formula & space group & case & functional & mean atomic volume [Å^3/atom] & measured \\
\hline
tetragonal Ba₉SrTi₁₀O₃₀ & P4 & - & r2SCAN+D4 & 12.8 & - \\
YAB (yttrium aluminum borate) & R32 & - & BEEF-vdW & 9.3 & volume 9.03 Å³/atom (diffraction) \\
orthorhombic titanium(III) oxide chloride & Pmmn & - & r²SCAN & 17.6 & volume 17.06 Å³/atom (diffraction) \\
Ba2ZnWO6 & Fm-3m & - & HSE06 & 13.4 & volume 13.37 Å³/atom (diffraction) \\
orthorhombic tetraindium triselenide & Pnnm & - & revTPSS & 27.3 & - \\
fluorite cadmium(II) fluoride & Fm3̄m & - & MACE-MPA-0 (a learned potential that was trained on PBE), at its own relaxed structure and not DFT's & 13.8 & volume 13.03 Å³/atom (diffraction) \\
A7 elemental antimony & - & - & revPBE & 32.9 & volume 29.99 Å³/atom (78 K, diffraction) \\
BaMn2As2 & I4/mmm & - & rVV10 & 22.5 & - \\
rock-salt samarium(II) telluride & Fm3̄m & explicit 4f valence electrons & PBE+U & 36.8 & - \\
half-Heusler MnIrSn & - & - & PBE+D3 & 18.8 & volume 19.69 Å³/atom (diffraction) \\
cubic barium titanium oxide & - & - & RPBE & 13.3 & volume 13.14 Å³/atom (298 K, diffraction) \\
KYbW2O8 & C2/c & - & optB86b-vdW & 13.0 & - \\
L12 HfRh₃ & - & - & vdW-DF-cx & 14.8 & volume 14.96 Å³/atom (diffraction) \\
corundum-type Co₄Nb₂O₉ & - & - & HSEsol & 10.5 & volume 10.96 Å³/atom (diffraction) \\
Tl3CuNb2Se12 & P21/c & - & optB88-vdW & 27.1 & volume 26.09 Å³/atom (175 K, diffraction) \\
rhombohedral elemental bismuth & R3̄m & - & HSE06 & 36.0 & volume 35.39 Å³/atom (diffraction) \\